ordered In0.75Al0.25P0.75As0.25 [Amm2] (pressurized to 3 GPa) was studied in DFT (LDA), where its density of states within about 0.2 eV of the Fermi level equals 0.495 states/eV per atom.
Within CHGNet 0.3.0 (machine-learned potential), face-centered cubic titanium is found to have a shear modulus (Hill average) of 6.06 GPa, a Young's modulus (Hill average) of 17.76 GPa, an elastic constant C11 of 87.93 GPa, an elastic constant C12 of 81.39 GPa, an elastic constant C44 of 9.17 GPa and a Poisson's ratio (Hill average) of 0.465. In experiments on Ti (P63/mmc), the shear modulus is 44.8 GPa (99.0% Ti), the Young's modulus is 110 GPa (approximate) and the Poisson's ratio is 0.34 (>99% pure).
CsLaV2O7 [P4/mmm] was studied in PBE+U, where its formation energy equals -2.8 eV/atom.
Within DFT-HSE06, Na3ScCl6 [P21/c] (-1.6% biaxial strain in the (001) plane) is found to have a calculated band gap of 5.7 eV.
Within rev-vdW-DF2, ordered Sn0.5Ge0.5S0.25Se0.75 [Pm] (uniaxial strain ε = +1.2% along [100]) is found to have a longest distance from Ge to its first shell of neighbours of 2.643 Å and a mean transverse strain of -0.345 %.
Within MS2, Sn2Ge5C [P3m1] is found to have a volume of 22 Å³/atom.
Within DFT-r2SCAN, GaBAsP [R3m] is found to have a mean electron effective mass of 0.31 m_e.
Sn3N4 [I-43d] was studied in DFT-r2SCAN, where its calculated band gap equals 0.6 eV. Experimentally, Sn3N4 (γ, spinel, Fd-3m) has a band gap of 1.55 eV.
Within HSE06@PBE, spinel MgRh2O4 [Fd-3m] is found to have a calculated band gap of 3.0 eV.
Within DFT-PBEsol, CuIn [P3m1] (fixed AgIn cell) is found to have a mean distance to the nearest neighbour of 2.671 Å and a mean distance from the Cu site to its 12 nearest neighbours of 2.894 Å.
Within rev-vdW-DF2, Ge2Sc2Te5 [R3m] (pressurized to 0.5 GPa) is found to have a volume of 28 Å³/atom.
MgSiN2 (magnesium silicon nitride) [P3m1] was studied in DFT (LDA), where its volume equals 11 Å³/atom.
LaTaN2O [Fmmm] was studied in DFT-PBEsol, where its volume equals 13 Å³/atom.
Within DFT-HSE06, LaYAl2O6 [R32] is found to have a calculated band gap of 6.2 eV.
ordered In0.25Ga0.25Al0.5N [P-42m] (shear strain of +6.75% between the [110] and [001] directions) was studied in PBE+D3(BJ), where its calculated smallest direct gap equals 1.814 eV.
Mn3GaN (manganese gallium nitride) [Pm-3m] was studied in DFT-PBEsol, where its volume equals 10 Å³/atom. Experiment gives it a volume of 11.85 Å³/atom (diffraction).
Within DFT-PBE, LaYSc2O6 [P3m1] is found to have a volume of 13 Å³/atom.
NaSnP [P6_3mc] ((10-10) biaxial strain, ε = +3%) was studied in DFT-PBE, where its mean electron effective mass equals 0.28 m_e.
Within DFT-PBEsol, RbPb2I5 [I4/mcm] is found to have a volume of 38 Å³/atom.
Within DFT-PBEsol, pyrite-type CdSe2 [Pa-3] is found to have a calculated band gap of 0.6 eV.
A sheet of Sb2SeTe2 was studied in DFT-r2SCAN, where its calculated smallest direct gap equals 1.050 eV.
Within EAM (force field), Fe4PtNi5 [P2/m] ((100) biaxial strain, ε = -4.5%) is found to have an energy relative to the unstrained cell of 48.22 meV/atom and a mean in-plane stress, positive in tension of -14.72 GPa.
Within DFT-PBE, Ba2TiRuO6 [Fm-3m] (starting from the I4/m structure) (remark: doubtful) is found to have a net magnetic moment of 0.2 μB/atom.
Within GFN1-xTB (tight binding), Ga2AlAs3 [Cm] is found to have a bulk modulus of 59 GPa.